a MoRuN2(11-20) slab [#194] (d_slab = 5.7 Å) was studied in r²SCAN+rVV10, where its DOS within ~0.2 eV of E_F equals 0.564 states/eV per atom.

Within DFT-r2SCAN, Al replacing Si (site 3 of 4) in GeSi2C3 [#156] (25% Al-doped) is found to have a calculated widest DOS gap near the Fermi level E_F of 1.482 eV and a calculated occupied-unoccupied gap of 0.000 eV.

Within rev-vdW-DF2, a sheet of BP [P-6m2] (1 layer) is found to have a conduction band minimum below the vacuum level of 4.3 eV.

Within DFT-PBE, a (11-20) film of HfZr (about 10 Å thick, with Fe for the outermost Hf) is found to have a mean nearest-neighbour distance of 2.742 Å, a thickness between the outermost atoms of 7.826 Å and a separation between a replacement atom and the closest atom in the rest of the thin film of 2.466 Å.

A neutral W monovacancy in a sheet of ordered W0.5Mo0.5Se2 (36-atom supercell, referenced to the pure elements) was studied in DFT-r2SCAN (remark: doubtful: it includes the strain energy of another functional's geometry), where its energy of formation equals 5.8 eV.

The (010) surface of Ni2GeSi [Pmc21] (17.2 Å film) was studied in DFT-PBE, where its mean nearest-neighbour distance equals 2.311 Å, its film thickness measured between the outermost atomic centers equals 15.82 Å and its minimum distance between any two atoms equals 2.231 Å.

Within DFT (LDA), a RuNiGe2(100) slab [#4] (d_slab = 4.8 Å) is found to have a DOS within ~0.2 eV of E_F of 0.449 states/eV per atom.

Within PET-OMat-S (machine-learned potential), Si replacing Al (site 1 of 3) in HfAl3 [#12] (1 out of 24) is found to have an energy of substitution of 0.1 eV.

Measurements on WS2 (R3m) find an electron affinity of 3.62 eV (film, 1 layer, inverse photoemission with UPS). Within DFT-r2SCAN, a 2D sheet of WS2 [#194] (1 ML) is found to have a conduction band minimum below the vacuum level of 3.8 eV.

Within HSEsol, an Al2CS(11-20) slab [#160] (d_slab = 5.1 Å) (remark: doubtful: the step to a band edge, which was taken from another method's bands, may not hold here) is found to have an E_vac − E_VBM of 4.9 eV.

Zn replacing Li in LiPd2Sn [#225] (1 out of 8) was studied in DFT-r2SCAN, where its DOS within ~0.4 eV of E_F equals 0.377 states/eV per atom.

Within MS2, a VCoSi(100) slab [#62] (d_slab = 5.9 Å) (remark: doubtful) is found to have a DOS within ~0.2 eV of E_F of 0.508 states/eV per atom.

Measurements on LaAlO3 (R-3c) find a band gap of 5.6 eV (perovskite). rhombohedral LaAlO3 [R-3c] was studied in PBE0, where its calculated band-gap energy equals 6.3 eV.

Within DFT-PBE, neutral antisite In on the Sb sublattice (site 2 of 2) in ordered InP0.5Sb0.5 [#156] (supercell of 32 atoms) is found to have a calculated occupied-unoccupied gap of 0.000 eV.

In the lab, Co (β (HCP), P63/mmc) shows a mean surface energy of 2.1 J/m². a hcp Co(0001) slab [#194] (d_slab = 11.9 Å) was studied in DFT-PBEsol, where its specific surface energy equals 2.5 J/m2.

Within DFT-PBEsol, a neutral Ge monovacancy in ordered CoGe0.25Si0.75 [#146] (supercell of 32 atoms) (remark: doubtful: the moment doesn't fit the electron count, so bands are partly filled on this k-mesh) is found to have a net μ_spin per cell of 2.665 Bohr magnetons and a maximum spin magnetic moment on a single atom of 0.261 Bohr magnetons.

Within DFT-r2SCAN, a B1 GeC(001) slab (d_slab = 10.9 Å) is found to have a workfunction of 4.6 eV.

an ordered Zr0.6Ti0.4N(100) slab [#12] (d_slab = 3.5 Å) was studied in SevenNet-0 (machine-learned potential), where its specific surface energy equals 1.7 J/m2.

Within DFT-HSE06, YLu3Ni4Sb4 [P-43m] (remark: doubtful: it includes the strain energy of another functional's geometry) is found to have an enthalpy of mixing ΔH_mix from the F-43m end members LuNiSb and YNiSb of 1.172 meV per atom.

Within DFT-PBEsol, IrCS4 [#14] (remark: without LO-TO splitting) is found to have an ω_max(Γ) of 1431 cm-1.

an ordered Hf0.2Zr0.8O2(101) slab [#87] (d_slab = 8.5 Å) was studied in PBE0@PBE, where its calculated minimum direct band gap equals 6.687 eV.

an ordered Hf0.5Zr0.5O2(100) slab [#59] (d_slab = 3.6 Å) was studied in PBE0@PBE, where its calculated band-gap energy equals 6.2 eV.

a Fe2CoNi(110) slab [#123] (d_slab = 6.2 Å) was studied in DFT-PBE, where its workfunction equals 4.8 eV.

Within SevenNet-0 (machine-learned potential), a neutral Ti monovacancy in TiO2 [#181] (supercell of 27 atoms, under oxygen-rich conditions) is found to have an energy of formation of 4.4 eV.

a SnGeSi(001) slab [#12] (H-passivated thin film, t = 10.6 Å) was studied in MACE-MPA-0+D3(BJ) (machine-learned potential), where its surface formation energy with respect to the bulk and H2 molecules equals 0.640 J/m2.

Pb3Hf2TiO9 [#156] was studied in DFT-PBEsol (remark: doubtful), where its electron effective mass equals 1.35 m0.

Within AM05, Ga substituting for Pb (site 1 of 3) in Pb5SSe4 [C2/m] (1 in 15) (remark: doubtful: it includes the strain energy of another functional's geometry) is found to have an energy of substitution of 1.0 eV.

Co3Ni [P4/mmm] was studied in DFT-PBEsol, where its polycrystalline longitudinal sound velocity equals 6.408 km s⁻¹, its speed of sound (shear waves, polycrystal) equals 3.445 km s⁻¹ and its Θ_D (elastic) equals 525.4 K.

Within DFT-PBEsol, a 2D sheet of ZrSn2S6 is found to have a conduction band minimum below the vacuum level of 5.7 eV.

Within PBE+D3, an ordered AlAs0.5Sb0.5(11-20) slab [#156] (d_slab = 4.2 Å) is found to have a calculated minimum direct band gap of 1.787 eV.

A neutral N monovacancy (site 7 of 8) in ordered Si2.5Ge0.5N4 [#6] (supercell of 42 atoms) was studied in r²SCAN+rVV10, where its maximum spin magnetic moment on a single atom equals 0.072 Bohr magnetons.

Within DFT-PBE, Hf2ZrC3 [#164] is found to have a DOS within ~0.4 eV of E_F of 0.144 states/eV per atom.